At the PET-OMat-S+D3(BJ) (machine-learned potential) level, orthorhombic WMo3S8 (Imm2) (remark: without LO-TO splitting) shows a highest zone-center phonon frequency of 461 cm⁻¹.

At the DFT-PBEsol level, monoclinic Li3Ag5O4 (C2/m) (remark: without LO-TO splitting) shows a highest zone-center phonon frequency of 851 cm⁻¹.

At the DFT (LDA) level, In2AlP2Sb (I-4m2) (remark: without LO-TO splitting) shows a highest zone-center phonon frequency of 390 cm⁻¹.

At the DFT-PBEsol level, half-Heusler yttrium platinum antimonide (remark: without LO-TO splitting) shows a highest zone-center phonon frequency of 185 cm⁻¹.

At the DFT-r2SCAN level, pyrochlore La2Ti2O7 (Fd-3m) (remark: without LO-TO splitting) shows a highest zone-center phonon frequency of 716 cm⁻¹.

According to PET-MAD-S 1.6+D3(BJ) (machine-learned potential), orthorhombic HfZr3O8 (Pmm2) (remark: without LO-TO splitting) has a highest zone-center phonon frequency of 703 cm⁻¹.

At the DFT (LDA) level, hexagonal cobalt monoselenide (CoSe) (P6_3/mmc) (remark: without LO-TO splitting) shows a highest zone-center phonon frequency of 254 cm⁻¹.

According to DFT-PBEsol, trigonal LiSbTe2 (P-3m1) (uniaxially strained by -3% along [0001], zero transverse strain) (remark: without LO-TO splitting) has a highest zone-center phonon frequency of 267 cm⁻¹.

At the optB86b-vdW level, cubic molybdenum monocarbide (Fm-3m) (remark: without LO-TO splitting) shows a highest zone-center phonon frequency of 390 cm⁻¹.

According to DFT-PBEsol, orthorhombic silicon(IV) oxide (SiO2) (Ama2) (biaxial ε_∥ = -2%, (100) plane) (remark: without LO-TO splitting) has a highest zone-center phonon frequency of 1194 cm⁻¹. As measured, unstrained SiO2 (rutile (stishovite), P42/mnm) has a highest zone-centre phonon of 967 cm⁻¹ (Raman scattering).

According to PBE+D3(BJ), bismoclite (bismuth(III) oxychloride) (at 4 GPa) (remark: without LO-TO splitting) has a highest zone-center phonon frequency of 477 cm⁻¹.

At the MEAM (force field) level, orthorhombic Mn3Co4Ni (Amm2) (remark: without LO-TO splitting) shows a highest zone-center phonon frequency of 275 cm⁻¹.

At the MACE-MPA-0 (machine-learned potential) level, β-silver bismuth diselenide (uniaxially strained by +3.6% along [11-20], zero transverse strain) (remark: without LO-TO splitting) shows a highest zone-center phonon frequency of 144 cm⁻¹.

According to DFT-PBEsol, half-Heusler ZrCoBi (uniaxially strained by -1.5% along [001], zero transverse strain) (remark: without LO-TO splitting) has a highest zone-center phonon frequency of 231 cm⁻¹.

According to SevenNet-l3i5 (machine-learned potential), orthorhombic La2ZnO4 (Cmce) (remark: without LO-TO splitting) has a highest zone-center phonon frequency of 598 cm⁻¹.

According to PET-MAD-S 1.6 (machine-learned potential), orthorhombic RuPdZn2 (Pmm2) (remark: without LO-TO splitting) has a highest zone-center phonon frequency of 259 cm⁻¹.